Simulation summary

double perovskite NbCoSr2O6 (Fm-3m)
functional: HSE12
calculated lowest direct bandgap: 4.301 eV

tetragonal HfSrO3 (I4/mcm)
functional: PBE0
calculated lowest direct bandgap: 6.637 eV
measured: HfSrO3 (Pnma): band gap 6.1 eV (film, spectroscopic ellipsometry)

Ga6N2P3As (Cm)
functional: HSE
calculated lowest direct bandgap: 0.373 eV

GaAl3BP5 (R3m), +0.5% biaxial strain in the (10-10) plane
functional: HSE
calculated lowest direct bandgap: 1.824 eV

In2YRbCl6 (R3)
functional: DD-r²SCANH
calculated lowest direct bandgap: 6.026 eV

SrCaO4 (C2/m), pressure: 12 GPa
functional: M11
calculated lowest direct bandgap: 10.02 eV

NiFr2F6 (Fm-3m), under biaxial strain of +0.75% in the (001) plane
functional: HSE
calculated lowest direct bandgap: 4.584 eV
hole conductivity effective mass (directional harmonic mean): 2.753 m_0

C10H8N6 (P2_1), pressure: 0.5 GPa
functional: r²SCAN+D3(BJ)
calculated lowest direct bandgap: 4.016 eV

RuAg2O2F4 (C2/m)
functional: SOGGA11-X
calculated lowest direct bandgap: 3.844 eV
median photon energy hν for optical transitions: 5.386 eV

Ag2SiO3 (P2_12_12_1), under biaxial strain of +1.5% in the (001) plane
functional: r²SCAN
calculated lowest direct bandgap: 1.037 eV

Pb2Ca2SbPAs2 (P1)
functional: HSE
calculated lowest direct bandgap: 0.720 eV

AlGa3N3P (R3m), under biaxial strain of -1% in the (0001) plane
functional: GW (G0W0 from HSE06)
calculated lowest direct bandgap: 1.251 eV

ferroelectric LiTaO3 (R3c)
functional: r²SCAN0
calculated lowest direct bandgap: 6.432 eV
measured: smallest direct gap 4.9 eV (298 K)

Ga3In5Se7S (P3m1), under biaxial strain of +0.8% in the (0001) plane
functional: evGW@r²SCAN
calculated lowest direct bandgap: 1.539 eV

AgBaN (C2/c), uniaxial strain ∥ [010]: +2.4%, transverse dimensions constant
functional: PBE0
calculated lowest direct bandgap: 1.886 eV

orthorhombic MoF6, uniaxial strain ∥ [001]: +1.5%, transverse dimensions constant
functional: evGW0@r²SCAN
calculated lowest direct bandgap: 8.233 eV